formula; space group; system; functional; remark; result; measured
barium indium nitride Ba19In9N9; C2/m; -; r²SCAN; -; K0 26 GPa; -
intermetallic Hf20RhAg3Sn12; P-31m; -; r²SCAN; -; "density ρ 11.96 g/cm³; energy relative to competing phases 33 meV atom⁻¹; cohesive energy 5.43 eV/atom; density of states at the Fermi level 0.63 per eV per atom"; -
SmCrGeO5; Pbam; -; r2SCAN+U; -; E_f -2.77 eV/atom; -
ZnGaAsS; R3m; -; r²SCAN; -; "density ρ 4.72 g/cm³; energy relative to competing phases 41 meV atom⁻¹; cohesive energy 3.20 eV/atom"; -
Cu16Mg8PtGe7Te32; I-42m; -; r2SCAN+rVV10; -; "density ρ 5.57 g/cm³; energy relative to competing phases 67 meV atom⁻¹; cohesive energy 3.35 eV/atom"; -
Ga2GeS(1 1 0); I-42d; -; r2SCAN+rVV10; -; surface energy 0.79 J m-2; -
A-site-ordered perovskite calcium copper titanium oxide; -; -; PBEsol; -; volume 10.0 Å3/atom; volume 10.15 Å³/atom (diffraction)
chalcopyrite CuBSe2(1 0 2); -; -; RPBE; relaxed again to a volume 9% larger than its try's; DFT-RPBE CO adsorption energy -0.64 eV; -
titanium tantalum nitride TiTaN2; P4/mmm; -; r²SCAN; -; K0 327 GPa; -
M'-yttrium orthotantalate; P2/c; -; HSE06; -; "theoretical smallest direct gap 6.12 eV; theoretical electronic band gap Eg with SOC included 5.69 eV"; "optical gap 5.1 eV (at an unstated temperature, from absorption and luminescence, on a powder); YTaO4 (C2/c): optical gap 5.0 eV (single crystal, absorption edge from Tauc plots of polarized transmittance)"
zirconium silicide Zr3Si2; P4/mbm; (2 1 1) facet; r2SCAN+rVV10; -; surface energy 2.20 J m-2; -
Ag4As2O5; Pnna; -; HSE06; -; volume 17.5 Å3/atom; -
yttrium carbide Y3C; Immm; -; r2SCAN+rVV10; -; "largest atomic magnetic moment 0.21 Bohr magnetons; μ_0M_s 0.00 T; magnitude of the spin polarisation of the Fermi-level density of states 0.00 %; ferromagnetic stabilization energy relative to the lowest competing magnetic order -37 meV per magnetic atom"; -
radium platinum silicide RaPt5Si12; C2/m; -; r²SCAN; -; "G 71 GPa; Young modulus 182 GPa"; -
intermetallic LuNi; Pnma; -; r²SCAN; -; "density ρ 10.53 g/cm³; energy relative to competing phases -48 meV atom⁻¹; cohesive energy 4.94 eV/atom; density of states at the Fermi level 0.58 per eV per atom"; -
Li4Sr3Si2N6; C2/m; -; HSE06; -; theoretical electronic band gap 3.23 eV; -
Co2Ir; Cm; -; r²SCAN; -; mean energy for a set of vacant lattice sites 1.81 eV; -
actinium cobalt oxide Ac3CoO6; Cmc2_1; -; r2SCAN+U; the magnetic order is undecided; magnetic moment 0.40 μ_B/atom; -
intermetallic Ta3Pd7Au2(0 0 1); I4/mmm; -; r²SCAN; -; E_vac − EF 3.94 eV; -
ordered Ga0.5Al0.5As0.5P0.5; R3m; -; r2SCAN+rVV10; -; "density ρ 3.93 g/cm³; energy relative to competing phases 33 meV atom⁻¹; cohesive energy 3.90 eV/atom"; -
ordered Ga0.25Al0.75P; P-43m; point defect Cu(Al); r2SCAN, against HSE06's band edges; -; "donor ionisation energy (EC − ED) 2.10 eV; deepest defect energy level (above the VBM or below the CBM, whichever is closer) 0.90 eV"; -
intermetallic KPtSn2; Cmcm; -; r²SCAN; -; "density ρ 7.26 g/cm³; energy relative to competing phases 9 meV atom⁻¹; cohesive energy 3.74 eV/atom; density of states at the Fermi level 0.39 per eV per atom"; -
MgCN2; R-3m; -; HSE06; -; "Heyd–Scuseria–Ernzerhof (HSE06) bulk modulus B 104 GPa; HSE06 shear modulus G 32 GPa; modulus of elasticity (HSE06) 86 GPa"; -
cadmium gallium telluride Cd3Ga2Te6; C2; -; r²SCAN; -; r2SCAN high-frequency relative permittivity 8.31; -
sodium copper phosphide Na2CuP; Cmcm; (1 0 0) facet; r²SCAN; -; surface energy 0.45 J m-2; -
WSeS (tungsten sulfide selenide); P-3m1; scheme: MBD-FI, parts: layers; HSE06+TS (on r2SCAN+rVV10's structures); -; E_exf (HSE06+TS) 33.4 meV Å⁻²; -
intermetallic ReMnIr6; P-6m2; -; r²SCAN; -; volume 14.1 Å3/atom; -
Ir3Te8; R-3; -; r²SCAN; -; magnetic moment 0.00 μ_B/atom; -
La3Si6N11; P4bm; -; r2SCAN+rVV10; -; "G 105 GPa; Young modulus 260 GPa"; -
intermetallic Li6MgGa2; R-3m; -; r2SCAN+rVV10; -; K0 30 GPa; -
InSbSe2; R-3m; -; r2SCAN+rVV10; -; E_f -0.32 eV/atom; -
scandium oxide Sc6O; P-31m; -; PBEsol; -; "G 42 GPa; Young modulus 106 GPa"; -